Computed values

[mBEEF] Pb2CaB6O12 (R-3): atomic volume = 12.7 Å^3/atom
[HSE06+D3] YLuCl2Br4 (C2), -0.75% biaxial strain in the (001) plane: atomic volume = 34.5 Å^3/atom
[r²SCAN+SOC] fergusonite LuNbO4 (C2/c), +1% uniaxial strain along [010]: atomic volume = 11.9 Å^3/atom
[DFT-PBEsol] pyrite-type PtAs2: atomic volume = 17.9 Å^3/atom [measured: volume = 17.70 Å³/atom (diffraction)]
[DFT-r2SCAN] TiRh6Ga (P4/mmm): atomic volume = 13.9 Å^3/atom
[DFT-PBEsol] Y2ZnMnO6 (C2/m), ↑↓↑↓ spin stacking of (010) planes: atomic volume = 10.9 Å^3/atom
[DFT-r2SCAN] Ti3N2O (C2/m): atomic volume = 9.6 Å^3/atom
[DFT-PBEsol] Y3Ni2MnAl3 (P-62m): atomic volume = 18.0 Å^3/atom
[CHGNet 0.3.0 (machine-learned potential)] ZrRu5Si4 (P4/mmm): atomic volume = 13.7 Å^3/atom
[BEEF-vdW] ordered Ag2Te0.5Se2.5 (I4/m): atomic volume = 23.2 Å^3/atom
[DFT-PBEsol] BeZnSe2 (Cm), +0.8% axial strain in the [010] direction: atomic volume = 19.6 Å^3/atom
[DFT-PBEsol] BaRhPO6 (P-31c): atomic volume = 13.3 Å^3/atom
[AM05] B2 CoGa (Pm-3m), -1.5% biaxial strain in the (111) plane: atomic volume = 11.2 Å^3/atom [measured: unstrained CoGa (Pm-3m): volume = 11.98 Å³/atom (diffraction)]
[DFT-r2SCAN] 15R-ZnS, +0.75% axial strain in the [0001] direction: atomic volume = 19.6 Å^3/atom [measured: unstrained ZnS (15-layer polytype, R3m): volume = 19.85 Å³/atom (diffraction)]
[PET-OMAD-S (machine-learned potential)] Ga4BNAs4 (Imm2): atomic volume = 18.3 Å^3/atom
[BEEF-vdW] Y2Hf2Rh3 (R-3m): atomic volume = 21.5 Å^3/atom